| Compound | Symmetry | System | observed | Theory | V/N [Å³/atom] |
|---|---|---|---|---|---|
| PdAgCu2 | P4/mmm | - | - | EAM (force field) | 14 |
| PdBi | P6₃/mmc | - | volume = 22.04 Å³/atom (diffraction) | DFT-PBE | 23 |
| PbHgSeTe | R3m | - | - | DFT-PBE | 39 |
| Mg3Zn2O5 | R-3m | - | - | MACE-MPA-0 (machine-learned potential) | 10 |
| rock-salt scandium mononitride | - | - | volume = 10.94 Å³/atom (diffraction) | r²SCAN+SOC | 11 |
| SnAuLi₂ | F4̄3m | (111) biaxial strain, ε = +2.4% | unstrained SnAuLi2 (F-43m): volume = 16.68 Å³/atom (diffraction) | SevenNet-l3i5 (machine-learned potential) | 18 |
| AlLuSe₃ | C2/m | - | - | DFT-PBE | 25 |
| FeLaS₃ | R3m | pressurized to 6 GPa | - | DFT-PBE | 18 |
| Cu₆S₄SeTe | P3m1 | - | - | MACE-MPA-0 (machine-learned potential) | 20 |
| PbSn₃Ge₄Si₄ | Cm | -1% uniaxial deformation along [010] | - | DFT-r2SCAN | 26 |
| RhMn | Pm3̄m | - | volume = 14.10 Å³/atom (diffraction) | DFT (LDA) | 13 |
| cadmium hafnate (CdHfO₃) | R3c | - | - | vdW-DF2 | 14 |